{"compound": "M-type yttrium orthotantalate", "method": "MACE-MPA-0 (machine-learned potential)", "volume [Å³ per atom]": 13, "experiment": "YTaO4 (P2/c): volume = 12.25 Å³/atom (diffraction)"}
{"compound": "WMoS₄", "space_group": "#6", "method": "DFT (LDA)", "volume [Å³ per atom]": 17}
{"compound": "LiAg₂Sn", "space_group": "#221", "method": "MACE-MPA-0 (machine-learned potential)", "volume [Å³ per atom]": 19, "experiment": "LiAg2Sn (Fm-3m): volume = 17.90 Å³/atom (293 K, diffraction)"}
{"compound": "Ba2SnZrO6", "space_group": "P4/mmm", "method": "rigid-ion Morse (force field)", "volume [Å³ per atom]": 14}
{"compound": "YCuOS", "space_group": "#25", "system": "external pressure of 10 GPa", "method": "DFT-PBE", "volume [Å³ per atom]": 16}
{"compound": "Si₂GeO₆", "space_group": "#21", "system": "external pressure of 7.5 GPa", "method": "DFT-PBEsol", "volume [Å³ per atom]": 14}
{"compound": "strontium lanthanum gallate (SrLaGaO₄)", "space_group": "#107", "system": "-1.5% isotropic strain within the (110) plane", "method": "PBE+D3", "volume [Å³ per atom]": 13}
{"compound": "Ba₂ZrTiO₆", "space_group": "#123", "method": "rigid-ion Morse (force field)", "volume [Å³ per atom]": 14}